Calculated properties

## YBi [Fm-3m], on the lattice of YSb
LDA results
calculated band-gap energy: 0.0 eV
measured: unstrained YBi (Fm-3m): band gap 0 eV (metallic, no gap)